First-principles data

[GGA-PBEsol] Al5Ti (Cm): volume = 16.0 Å³ per atom
[PET-MAD-S 1.6 (machine-learned potential)] Pt2LuLa (Amm2): K0 = 92 GPa
[LDA] W2BiAgO8 (I-4): calculated minimum direct band gap = 2.428 eV
[rVV10] PtSnZrSe6 (Cm): calculated band gap = 0.43 eV
[MACE-MPA-0 (machine-learned potential)] AuRuF6 (R-3) (remark: not the ground state; without LO-TO splitting): highest optical phonon frequency at Γ = 518 cm-1
[GGA-PBEsol] ordered Mg0.5Hg0.5SnTe2 (P2/m): density of states within about 0.2 eV of the Fermi energy = 0.300 states/eV per atom, shear modulus (VRH average) = 17.81 GPa, VRH-averaged elastic modulus E = 47.70 GPa, Poisson's ratio (Voigt–Reuss–Hill average) = 0.340, longitudinal sound speed in the polycrystalline material = 3.232 km/s, transverse sound velocity vt of the polycrystalline aggregate = 1.593 km/s
[r²SCAN] D022 TaAl3 (I4/mmm), -1% biaxial strain in the (100) plane: volume = 15.4 Å³ per atom [expt.: unstrained TaAl3 (I4/mmm): volume = 15.75 Å³/atom (293 K, diffraction)]
[r²SCAN] Hf6N2O (P-31m), pressure: 5 GPa (remark: without LO-TO splitting): highest optical phonon frequency at Γ = 541 cm-1
[HSE] YWO4 (C2/c) (remark: doubtful: a missing or small moment may come from starting with too little spin, or none): density of states within about 0.4 eV of the Fermi energy = 0.184 states/eV per atom
[r²SCAN] Na3ScCl6 (R-3): volume = 24.8 Å³ per atom
[r2SCAN+rVV10] InAsO4 (I41/a): volume = 10.8 Å³ per atom
[GGA-PBEsol] ordered Mg0.5Hg0.5Se (C2/m): b lattice parameter = 3.925 Å, lattice constant c = 6.705 Å, crystallographic density Dx = 6.586 g cm⁻³, mean NN distance = 2.533 Å, cell angle beta (conventional cell) = 95.44 deg
[GGA-PBEsol] HfTaNbCu (F-43m), on the lattice of HfTaNbIr: electron-phonon resistivity at 300 K = 23.3 μΩ-cm
[PBEsol+D3(BJ)] ordered HgS0.2Se0.8 (I-4) (remark: doubtful: it includes the strain energy of another functional's geometry): heat of formation = -0.14 eV atom⁻¹
[rev-vdW-DF2] WTaGeSi3 (P4mm), (100) biaxial strain, ε = -1.6%: density of states within about 0.2 eV of the Fermi energy = 0.227 states/eV per atom
[MN15] HfBi2CaO6 (R3): calculated minimum direct band gap = 6.074 eV
[HSE03] Rh9Ta2Zr (P-3m1), [11-20] axis strained uniaxially by -2%: calculated band gap = 0.00 eV
[SOGGA] SrLiP (P4/nmm): volume = 21.0 Å³ per atom
[GGA-PBEsol] GaAl2P3 (P3m1), +1% uniaxial strain along [0001] (remark: without LO-TO splitting): highest optical phonon frequency at Γ = 435 cm-1
[GGA-PBEsol] HfGeO4 (I41/a): lowest optical-branch frequency at the BZ center (negative for an imaginary mode) = 139.9 cm-1, isotropic average of the lattice thermal conductivity tensor at 300 K = 11.09 W m⁻¹ K⁻¹, lattice contribution to the thermal conductivity normal to the c axis at 300 K = 12.16 W m⁻¹ K⁻¹, lattice thermal conductivity in the c direction at 300 K = 8.933 W m⁻¹ K⁻¹, isotropic average of the lattice thermal conductivity tensor at 300 K in the absence of isotopic disorder = 11.19 W m⁻¹ K⁻¹
[HISS+SOC] GaLiSeS (I212121): K0 = 46 GPa
[r2SCAN+D3(BJ)] BiScKCsS4 (P2/m): lowest optical-branch frequency at the BZ center (negative for an imaginary mode) = 50.24 cm-1, orientationally averaged electronic relative permittivity εr,∞ = 6.079, orientationally averaged refractive index in the long-wavelength limit = 2.466
[r2SCAN+D3(BJ)] V3GeS8 (Immm): density of states within about 0.4 eV of the Fermi energy = 0.397 states/eV per atom, spin polarization around the Fermi energy = 72.54 %, maximum site-projected spin moment = 1.432 Bohr magnetons
[GGA-PBEsol] CaMg2N2 (P-3m1), -1.5% uniaxial strain along [0001]: strain energy Es = 1.444 meV/atom, longitudinal stress in uniaxial tension (+) or compression (−) = -2.323 GPa
[GGA-PBEsol] chalcopyrite InCuTe2, (110)-plane biaxial strain: -1.5%, cell clamped out of plane (remark: doubtful: the gap is so narrow that the bands may be crossed or inverted): calculated band gap = 0.11 eV [expt.: unstrained InCuTe2 (I-42d): band gap = 0.95 eV]
[r²SCAN] ordered Ga0.4Al0.6Sb (I-4m2): crystallographic density Dx = 4.710 g cm⁻³, mean NN distance = 2.666 Å, lattice parameter a = 4.361 Å, lattice constant c = 30.74 Å, average distance from the Sb site to its 4 nearest neighbors = 2.668 Å
[LDA] ordered Ga1.5Al0.5NSb (Pmm2): density of states within about 0.2 eV of the Fermi energy = 0.296 states/eV per atom
[Hartree-Fock] Ga2S2Se (Cc), (001) biaxial strain, ε = -2%: volume = 24.8 Å³ per atom
[MACE-MPA-0+D3(BJ) (machine-learned potential)] BiSBr (P21/m), (100) biaxial strain, ε = +1.6%: lowest optical-branch frequency at the BZ center (negative for an imaginary mode) = 40.24 cm-1
[r²SCAN] ZnNi4La2Ge3 (P-4m2), constrained to the La2Rh4ZnGe3 lattice (remark: without LO-TO splitting): highest optical phonon frequency at Γ = 191 cm-1
[PET-MAD-S 1.6+D3(BJ) (machine-learned potential)] Al7P2Sb5 (R3m): heat of formation = -0.29 eV atom⁻¹
[GGA-PBEsol] GaPdCaGe (R3m): θD^el = 262.6 K